Simulation summary

According to HSE06, a (110) slab of monoclinic CoCu5Ni4 [C2/m] (10.1 Å thick) has a computed band gap of 0.00 eV.

According to HSE06, trigonal NiRh2Zn3 [P-3m1] has a computed band gap of 0.00 eV.

According to HSE06, a (11-20) slab of rhombohedral FeIr2Pd [R-3m] (5.4 Å thick) has a computed band gap of 0.00 eV.

According to LDA, MgTl2SiTe4 [I-42m] has a computed band gap of 0.23 eV.

At the DD-r2SCANH level, monoclinic B8C4S3Se [C2] shows a computed band gap of 2.15 eV.

According to r2SCAN+SOC, Sc5GeTe5 [C2/m] has a computed band gap of 0.00 eV.

At the r2SCAN level, orthorhombic Cd3SSe3Zn [Amm2] shows a computed band gap of 1.01 eV.

At the MGGAC level, a (10-11) slab of trigonal Ag2Pt [P-3m1] (6.9 Å thick) shows a computed band gap of 0.00 eV.

According to HSE06, a (001) slab of monoclinic HgRbSbSe3 [P2_1/c] (8.4 Å thick) has a computed band gap of 2.30 eV. Experimentally, bulk HgRbSbSe3 (P21/c) has an optical gap of 1.7 eV (roughly, at an unstated temperature, by diffuse reflectance).

At the LDA level, a (100) slab of tetragonal Al2CaZn2 [I4/mmm] (8.2 Å thick) shows a computed band gap of 0.00 eV.

According to BLYP, monoclinic ordered Cd0.75Zn0.25S [Cm] has a computed band gap of 1.39 eV.

According to r2SCAN, Ir2RhCo3 [P3m1] has a computed band gap of 0.00 eV.

According to PBEsol+DMFT, the (010) surface of TiWB2 [Pmc21] (4.5 Å film) has a computed band gap of 0.00 eV.

At the r2SCAN level, monoclinic Au2Ba3CaCl2O4 [Pm] shows a computed band gap of 2.61 eV.

At the PBEsol+DMFT level, a (0001) slab of Ba2F6Ni (≈9-Å-thick layer with the outermost Ba substituted by Ca, indices in the ordered crystal's lattice basis) shows a computed band gap of 7.80 eV.

According to HSE06, a (11-20) slab of rhombohedral As2BeK2Rb2 [R-3m] (11.4 Å thick) has a computed band gap of 0.96 eV.

At the PBEsol level, monoclinic SrAl2O4 (strontium monoaluminate) [C2] shows a computed band gap of 4.14 eV. In experiments on SrAl2O4 (P21), the optical gap is 6.5 eV (onset of fundamental absorption in VUV spectra).

At the PBEsol level, trigonal CN3VW3 [P3m1] shows a computed band gap of 0.00 eV.

According to r2SCAN, orthorhombic Al4As4InSb [Imm2] has a computed band gap of 0.98 eV.

According to WC, a (110) slab of tetragonal GaMn2Mo [P4/mmm] (8.4 Å thick) (remark: doubtful) has a computed band gap of 0.00 eV.

At the HSE06 level, a (010) film of TiV6Mo5 (about 13 Å thick ({110} on the underlying cubic axes)) shows a computed band gap of 0.00 eV.

According to r2SCAN+D4, a (10-10) slab of hexagonal CsMgI3 (cesium magnesium triiodide) [P6_3/mmc] (14.1 Å thick) has a computed band gap of 3.98 eV. Experimentally, bulk CsMgI3 (CsNiCl3 type, P63/mmc) has a band gap of 4.8 eV (approximate value).

According to r2SCAN, LaScNi2Sn2 [P-3m1] has a computed band gap of 0.00 eV.

According to HSE06, a (010) slab of monoclinic NNi2Sn2Sr2 [C2/m] (8.3 Å thick) has a computed band gap of 0.00 eV.